First-principles data

| crystal | space group | system | measured | theory | volume [Å³ per atom] |
|---|---|---|---|---|---|
| Ca$_{2}$FeO$_{4}$Rb$_{2}$ | C2/m | - | - | PBE+U | 18.6 |
| rock-salt TiN | Fm-3m | - | volume 9.51 Å³/atom (diffraction) | GGA-PBEsol | 9.3 |
| GeO$_{7}$Sc$_{2}$Si | Cm | under 12 GPa pressure | - | rigid-ion Morse (force field) | 11.4 |
| ordered Sn$_{0.5}$Ge$_{0.5}$ | I2$_{1}$2$_{1}$2$_{1}$ | -1.6% (001) biaxial strain | - | GFN1-xTB (tight binding) | 27.8 |
| AlB$_{7}$N$_{7}$P | Imm2 | - | - | LDA | 10.0 |
| B2 CoFe | - | under 7.5 GPa pressure | CoFe (Pm-3m) at ambient pressure: volume 11.66 Å³/atom (diffraction) | EAM (force field) | 11.0 |
| Mo | - | - | volume 15.59 Å³/atom (diffraction) | revPBE | 15.9 |
| La$_{2}$S$_{2}$Te | I4/mmm | under 6 GPa pressure | - | GGA-PBEsol | 25.8 |
| In2CoNiBi2 | R3m | +0.75% uniaxial strain along [0001] | - | GGA-PBEsol | 21.0 |
| C$_{5}$Mo$_{6}$ | C2/m | ε_[100] = +3%, uniaxial | - | SevenNet-0 (machine-learned potential) | 11.4 |
| Al$_{3}$AsP$_{2}$ | Imm2 | - | - | GGA-PBE | 21.7 |
| ordered Sn$_{0.2}$Si$_{0.8}$ | Cm | -2.4% (001) biaxial strain | - | GGA-PBEsol | 21.8 |
| O$_{5}$SbTa | I4mm | under 6 GPa pressure | - | MACE-MPA-0 (machine-learned potential) | 18.0 |
| vacancy-ordered double perovskite Cl$_{6}$Cs$_{2}$Sn | - | +1.5% (001) biaxial strain | unstrained Cl6Cs2Sn (Fm-3m): volume 30.97 Å³/atom (diffraction) | r²SCAN | 32.3 |
| ordered Sn$_{0.4}$Ge$_{0.6}$S$_{0.4}$Te$_{0.6}$ | Cm | ε_[010] = -1.6%, uniaxial | - | LDA | 24.8 |
| O$_{4}$OsSrZn | I4mm | under 1.5 GPa pressure | - | PET-OMat-S (machine-learned potential) | 13.2 |
| ordered Sc$_{0.75}$In$_{0.25}$N | Cmmm | - | - | GGA-PBEsol | 11.5 |
| ordered Ge$_{0.5}$Si$_{0.5}$O$_{2}$ | Cmmm | ε_[001] = +1%, uniaxial | - | PET-OMat-S (machine-learned potential) | 8.9 |
| rock salt InTe | - | under 0.5 GPa pressure | InTe (Fm-3m) at ambient pressure: volume 29.22 Å³/atom (diffraction) | GGA-PBEsol | 28.7 |
| BRe$_{3}$ | Cmcm | under 9 GPa pressure | BRe3 (Cmcm) at ambient pressure: volume 12.21 Å³/atom (diffraction) | AM05 | 11.9 |
| ordered In$_{0.75}$Ga$_{0.25}$Te$_{0.5}$Se$_{0.5}$ | P3m1 | +0.8% (0001) biaxial strain | - | r2SCAN+D3(BJ) | 31.7 |
| NbW | Pm$\bar{3}$m | - | - | rev-vdW-DF2 | 16.7 |
| Al$_{3}$GdNi | I4mm | - | - | MACE-MPA-0 (machine-learned potential) | 18.2 |
| Hf2NbTi5Si8 | Pmm2 | -1.2% biaxial strain in the (010) plane | - | MACE-MPA-0 (machine-learned potential) | 15.4 |